According to PBE+D3, Tl4Ga4SSe7 (P3m1) (at 2 GPa) (remark: doubtful: the gap is so narrow that the bands may be crossed or inverted) has a theoretical electronic band gap of 0.04 eV.
At the DFT-PBE level, CdHgZn2S4 (P1) (Cm-type order, 46% pairs of dissimilar atoms) shows a theoretical electronic band gap of 0.89 eV.
According to HSE06@PBE, AlNbO4 (Cmmm) (+2.4% biaxial strain in the (010) plane, other dimensions held) has a theoretical electronic band gap of 3.42 eV.
At the DFT (r2SCAN) level, SiO2 (Ima2) ((100) plane strained biaxially by +1.5%) shows a theoretical electronic band gap of 6.41 eV. Experimentally, unstrained SiO2 (quartz, P3121) has a band gap of 9.0 eV (approximate).
At the HSEsol level, Lu2GaAlO6 (R3) shows a theoretical electronic band gap of 5.74 eV.
At the rev-vdW-DF2 level, PtTe2 (P-3m1) ((10-10) plane strained biaxially by +1%) shows a theoretical electronic band gap of 0.00 eV. As measured, PtTe2 (1T monolayer, P-3m1) has a band gap of 0.51 eV (monolayer, film, scanning tunneling spectroscopy).
According to PBE0@PBE, Ge3Si3N8 (P-6) has a theoretical electronic band gap of 5.25 eV.
According to HSE06@PBE, PbBi2Sb2Te7 (P3m1) (remark: doubtful: the step to a band edge, which was taken from another method's bands, may not hold here) has a theoretical electronic band gap of 0.39 eV.
At the DFT-PBE level, fct FePt ((001) plane strained biaxially by -0.8%) shows a theoretical electronic band gap of 0.00 eV.
At the DFT-PBE level, osbornite (TiN) (+1% uniaxial deformation along [001], cell otherwise fixed) shows a theoretical electronic band gap of 0.00 eV. As measured, unstrained TiN (rock-salt (B1), Fm-3m) has a band gap of 0 eV (a metal, no gap).
At the HSE06@PBE level, K5SnAs3 (P21/c) ((001) plane strained biaxially by +1%) shows a theoretical electronic band gap of 1.24 eV.
At the hybrid DFT (HSE06) level, a free-standing 2D crystal of BiSbTe3 shows a theoretical electronic band gap of 1.23 eV.
At the PBE0@PBE level, LuGaO3 (P63/mmc) shows a theoretical electronic band gap of 5.21 eV.
At the PBE0@PBE level, InGa3Se4 (P3m1) shows a theoretical electronic band gap of 1.91 eV.
At the DFT (LDA) level, K2Cu2Cl3Br3 (Cm) shows a theoretical electronic band gap of 0.00 eV.
According to r2SCAN+rVV10, Hf2ZrSnO8 (C2/m) has a theoretical electronic band gap of 2.97 eV.